DFT results

DFT-PBE gives AlVZn2 (space group P4/mmm) a lowest optical phonon at the zone centre (negative if imaginary) of 158.6 cm⁻¹. PW91 predicts that a two-dimensional crystal of Al3GaIn2S9 (at the lattice parameters of In2GaSb3S9) (remark: doubtful) has an electron affinity of 4.8 eV. PBE+rVV10L+U gives ordered Ge0.25Si0.75O2 (space group C2) (at the lattice parameters of SnSi3O8) a theoretical band gap of 4.5 eV. DFT-PBE predicts that hafnium nitride (space group P6_3/mmc) has a volume of 12 Å³/atom. Measurements on HfN (Fm-3m) find a volume of 11.53 Å³/atom (diffraction). PBE+D3(BJ) predicts that AlB4N5 (space group Fmm2) has a mean electron effective mass of 0.79 m_e. DFT-r2SCAN predicts that LuO8ScTa2 (space group Cm) has a mean electron effective mass of 1.89 m_e. DFT-PBEsol predicts that C2GaNb (space group P6_3mc) (at the lattice parameters of GaVC2) has a mean distance to the nearest neighbour of 1.966 Å and a mean distance from the Nb site to its 4 nearest neighbours of 1.983 Å. vdW-DF-cx gives IrNa4O6Ru (space group C2) (pressure: 6 GPa) a largest spin moment on one atom of 1.429 μB. DFT-r2SCAN gives mercury telluride (space group F-43m) (under uniaxial strain of +1.6% in the [001] direction) (remark: without LO-TO splitting) a highest zone-center phonon frequency of 103 cm-1. In experiments on HgTe (zinc blende, F-43m), the highest zone-centre phonon is 116 cm⁻¹ (film, 1.5 K, resonant Raman scattering). HSE06@PBE predicts that O5SnW (space group I4mm) has a theoretical band gap of 4.0 eV. DFT-PBEsol gives CInTi2 MAX phase a density of states within about 0.2 eV of the Fermi level of 0.306 states/eV per atom. DFT-r2SCAN gives SnSi3O8 (space group C2) a theoretical smallest direct gap of 4.158 eV. PBE+D3(BJ) predicts that selenium (space group P3_121) ((0001) in-plane biaxial strain of -1.2%) has an energy relative to the unstrained cell of 1.224 meV/atom and a mean in-plane stress, positive in tension of -0.394 GPa. MACE-MPA-0 (machine-learned potential) gives wurtzite aluminum antimonide ((11-20) in-plane biaxial strain of -1.2%) a volume of 30 Å³/atom. Measurements on unstrained AlSb (F-43m) find a volume of 28.86 Å³/atom (diffraction). DFT-PBE predicts that indium monosulfide (space group I4/mcm) has a volume of 27 Å³/atom. Measurements on InS (Pnnm) find a volume of 23.29 Å³/atom (diffraction). DFT-PBEsol predicts that V2NbN3 (space group P-6) (+1.5% biaxial strain in the (0001) plane) has a density of states within about 0.2 eV of the Fermi level of 0.270 states/eV per atom, an energy relative to the unstrained cell of 9.147 meV/atom and a mean in-plane stress, positive in tension of 9.972 GPa. DFT-PBE predicts that BNi2V4 (space group Fd-3m) has a volume of 12 Å³/atom. DFT-r2SCAN predicts that AlInO3 (space group R3c) has a volume of 10 Å³/atom. DFT-r2SCAN gives Pb3S2Se (space group Immm) a theoretical smallest direct gap of 0.533 eV. DFT-PBEsol gives α-lithium nitride (remark: without LO-TO splitting) a highest zone-center phonon frequency of 687 cm-1. MACE-MPA-0 (machine-learned potential) gives CsK2 (space group P6_3/mmc) a volume of 87 Å³/atom. DFT-PBEsol gives LaSnAlTiO6 (space group F-43m) (-3.6% uniaxial strain along [001], other dimensions held) a mean distance to the nearest neighbour of 2.026 Å, a shortest distance from Sn to its first shell of neighbours of 2.667 Å and a longest distance from Sn to its first shell of neighbours of 2.715 Å. GW (G0W0@LDA) gives rhombohedral BaTiO3 (space group R3m) (+1% biaxial strain in the (0001) plane) a theoretical band gap of 4.1 eV. Experiment gives unstrained BaTiO3 (tetragonal, P4mm) a band gap of 3.2 eV. DFT (LDA) predicts that BiO10TaV2 (space group Pm) has a volume of 13 Å³/atom.